{"compound": "monoclinic Ba2YK5S6", "space_group": "C2/m", "method": "PBEsol", "volume [Å³/atom]": 33.5}
{"compound": "trigonal ordered Cd0.125Hg0.375Zn0.5Se", "space_group": "P3m1", "method": "Stillinger-Weber (force field)", "volume [Å³/atom]": 25.2}
{"compound": "tetragonal ZnSnBi2", "space_group": "I-42d", "system": "uniaxial strain ε = +0.75% along [001]", "method": "HISS", "volume [Å³/atom]": 34.2}
{"compound": "rhombohedral ordered Mg0.5Zn0.5S", "space_group": "R3m", "method": "PET-OMAD-S (machine-learned potential)", "volume [Å³/atom]": 20.8}
{"compound": "hexagonal TlGaSSe", "space_group": "P6_3mc", "method": "r2SCAN+D3(BJ)", "volume [Å³/atom]": 25.7}
{"compound": "tetragonal ordered Sn0.125Ge0.875", "space_group": "I-42m", "method": "vdW-DF3-opt2", "volume [Å³/atom]": 20.1}
{"compound": "tetragonal ordered Sn0.25Si0.75", "space_group": "P-4m2", "method": "LDA", "volume [Å³/atom]": 22.7}
{"compound": "RbBrF2", "space_group": "P63/mmc", "system": "+2% biaxial strain in the (0001) plane", "method": "r2SCAN", "volume [Å³/atom]": 27.4}
{"compound": "zinc blende cuprous bromide", "system": "pressure: 2 GPa", "method": "MACE-MPA-0+D3(BJ) (machine-learned potential)", "volume [Å³/atom]": 21.5, "lab value": "CuBr (F-43m) at ambient pressure: volume 23.03 Å³/atom (diffraction)"}
{"compound": "orthorhombic Au2Ag2In3Sn5", "space_group": "Fmm2", "method": "PBEsol", "volume [Å³/atom]": 24.2}
{"compound": "TaPd2", "space_group": "Immm", "system": "-2.25% uniaxial strain along [001]", "method": "r2SCAN", "volume [Å³/atom]": 15.4, "lab value": "unstrained TaPd2 (Immm): volume 15.36 Å³/atom (diffraction)"}
{"compound": "tetragonal Ti2TaIn", "space_group": "P4/mmm", "method": "r2SCAN", "volume [Å³/atom]": 18.3}